Simulation summary

Q: What does r2SCAN give for monoclinic Ni4Pt3Fe3Mn2 [Pm, monoclinic]?
A: The net magnetic moment μ is 1.7 μB per atom.

Task: estimate the PBE result for cubic LiTi [Pm-3m, cubic].
Answer: net magnetic moment μ 0.3 μB per atom

Task: estimate the AM05 result for a film with its surfaces parallel to the (10-10) planes of CrPtSb2 (≈7 Å thick, Sb → Bi substitution at the outermost Sb sites).
Answer: net magnetic moment μ 0.8 μB per atom

As measured, PtFe3 (Pm-3m) has a saturation moment per atom of 2.15 μB.
Task: estimate the PBE result for L12-ordered PtFe3.
Answer: net magnetic moment μ 2.1 μB per atom

Task: estimate the PBE result for MnFeNi2 [I-4m2].
Answer: net magnetic moment μ 1.8 μB per atom

Q: What does LDA give for a nanosheet of monoclinic CoFeO4 [P2/m, monoclinic] (1L)?
A: The net magnetic moment μ is 0.5 μB per atom.

Q: What does PBEsol give for a (111) film of Au (about 7 Å thick, with Fe for the outermost Au)?
A: The net magnetic moment μ is 2.0 μB per atom.

Task: estimate the optB86b-vdW result for Co2CuAl [C2/c].
Answer: net magnetic moment μ 0.5 μB per atom

Task: estimate the PBE result for a (100) slab of tetragonal Heusler Rh2FeSb (thickness t = 8.1 Å).
Answer: net magnetic moment μ 0.9 μB per atom

Q: What does PBE0 give for rhombohedral CoLiCs2F6 [R-3m, rhombohedral]?
A: The net magnetic moment μ is 0.3 μB per atom.

Task: estimate the PBE result for a (11-20) slab of rhombohedral PtNi [R-3m, rhombohedral] (thickness t = 8.1 Å).
Answer: net magnetic moment μ 0.6 μB per atom

Task: estimate the LDA result for a (11-20) slab of rhombohedral PdCo [R-3m, rhombohedral] (thickness t = 4.0 Å).
Answer: net magnetic moment μ 1.1 μB per atom

Task: estimate the rev-vdW-DF2 result for monoclinic Ir2MnTiBr12 [C2, monoclinic].
Answer: net magnetic moment μ 0.3 μB per atom

Q: What does PBEsol give for a (001) slab of monoclinic NbMnSi2 [P21, monoclinic] (thickness t = 14.3 Å)?
A: The net magnetic moment μ is 0.1 μB per atom.

Q: What does LDA+U give for a nanosheet of rhombohedral ordered Ge0.5Si0.5CrTe3 [R3, rhombohedral] (4-layer)?
A: The net magnetic moment μ is 0.6 μB per atom.

Task: estimate the LDA result for rhombohedral Fe2CdSb2P6O24 [R-3, rhombohedral].
Answer: net magnetic moment μ 0.3 μB per atom

Task: estimate the PBEsol result for monoclinic CuAg2Ir6Co3 [Pm, monoclinic].
Answer: net magnetic moment μ 0.4 μB per atom

Q: What does r2SCAN give for a (11-20) slab of O3-type CrNaS2 (thickness t = 5.3 Å)?
A: The net magnetic moment μ is 0.6 μB per atom.

Task: estimate the LDA result for the (110) surface of L10 NiFe [P4/mmm] (10.5 Å film).
Answer: net magnetic moment μ 1.6 μB per atom

Q: What does PBE give for the (11-20) surface of CoCu [R-3m] (7.5 Å film)?
A: The net magnetic moment μ is 0.9 μB per atom.

Task: estimate the r2SCAN result for the (11-20) surface of CuCrS2 [R3m] (6.9 Å film).
Answer: net magnetic moment μ 0.8 μB per atom

Task: estimate the PBE result for trigonal Cu3Pt2NiIr3 [P31m, trigonal].
Answer: net magnetic moment μ 0.2 μB per atom

Task: estimate the PBE result for the (110) surface of Fe3Ni2 [I4/mmm] (7.1 Å film).
Answer: net magnetic moment μ 1.9 μB per atom

Task: estimate the PBEsol result for a film with its surfaces parallel to the (110) planes of ZnCuO2 (t_film ≈ 8 Å, surface ∥ parent {110}_tet, Pb replacing the outermost Cu).
Answer: net magnetic moment μ 0.1 μB per atom

Q: What does LDA give for a nanosheet of monoclinic Sn2VS3Se3 [Cm, monoclinic] (2-layer)?
A: The net magnetic moment μ is 0.0 μB per atom.

Task: estimate the LDA result for a (11-20) slab of rhombohedral CoIr [R-3m, rhombohedral] (thickness t = 5.2 Å) (remark: doubtful).
Answer: net magnetic moment μ 0.8 μB per atom

Task: estimate the PBEsol result for the (001) surface of FeB [Pnma] (5.9 Å film).
Answer: net magnetic moment μ 0.9 μB per atom

Task: estimate the revPBE result for the (001) surface of NiWO4 [P2/c] (5.0 Å film).
Answer: net magnetic moment μ 0.3 μB per atom

Task: estimate the PBEsol result for a film with its surfaces parallel to the (11-20) planes of VN (≈8 Å thick, V → Ti substitution at the outermost V sites).
Answer: net magnetic moment μ 0.1 μB per atom

Q: What does LDA give for a (100) slab of orthorhombic CoFe2 [Fmmm, orthorhombic] (thickness t = 4.2 Å)?
A: The net magnetic moment μ is 2.4 μB per atom.

Q: What does HSE06 give for orthorhombic RuTiO4 [Cmmm, orthorhombic]?
A: The net magnetic moment μ is 0.3 μB per atom.

Q: What does PBE give for a (100) slab of tetragonal CoLiAs [P4/nmm, tetragonal] (thickness t = 3.8 Å)?
A: The net magnetic moment μ is 0.3 μB per atom.